Calculated properties

r2SCAN gives the tetragonal Nb1 Ni1 Si1(100) surface in P4/nmm, tetragonal (8.8 Å film) an electron work function of 4.37 eV. Experimentally, undoped CdS (P63mc) has a band gap of 2.42 eV. PBEsol+D3(BJ) gives the point defect Hg_{Cd} in wurtzite CdS (1 in 18) a calculated largest energy gap near the Fermi level of 0.921 eV and a calculated energy of the lowest unoccupied state relative to the highest occupied state of 0.921 eV. HSE06 predicts that triclinic Se8 V9 in P1, triclinic (remark: doubtful: it includes the strain energy of another functional's geometry) has a ΔEf of -0.79 eV atom⁻¹. PBEsol predicts that the monoclinic O4 Sb1 V1(001) surface in P2_1/c, monoclinic (5.2 Å film) (remark: not the ground state) has a net magnetic moment μ of 0.00 μB/atom. HSE06 gives the point defect Mg_{Zn} in hexagonal Al1 Ca2 Zn3 in P6_3/mmc, hexagonal (1 in 18) an energy of substitution of 0.32 eV. HSEsol gives the cubic Ir1 Rh1 Sn1 Zn1(110) surface in F-43m, cubic (6.6 Å film) (remark: doubtful: it includes the strain energy of another functional's geometry) a surface formation energy of 1.62 J/m^2. PBEsol gives monoclinic Al2 Co3 Nb4 Ru1 in C2, monoclinic (remark: doubtful: the cell and its end members may not have kept one structure) an enthalpy of mixing ΔH_mix from the Immm end members Nb2Co2Al and Nb2Ru2Al of 0.771 meV/atom. PBEsol gives a (110)-oriented film of Hf3 Pt2 Sc1 (about 8 Å thick (on the ordered crystal's own axes), with Ti for the outermost Sc) an electron work function of 3.69 eV. HSE06 gives In4Ga2Sb5P in C2 a calculated Eg of 0.00 eV. r2SCAN gives the tetragonal ordered FeGa0.2Al0.8(110) surface in P4/mmm, tetragonal (8.1 Å film) a density of states within about 0.2 eV of the Fermi energy of 0.484 states/eV per atom, a degree of spin polarisation around EF of -38.80 % and a largest local magnetic moment (spin contribution) of 2.797 μB. EAM (force field) predicts that rhombohedral Ag1 Al1 Au4 Mg2 in R-3m, rhombohedral has a lowest zone-centre optic mode frequency (negative when imaginary) of 38.33 cm^-1. SOGGA predicts that the (11-20) surface of CdIn4As4Se in R3m (6.5 Å film) has an electron affinity χ of 4.48 eV.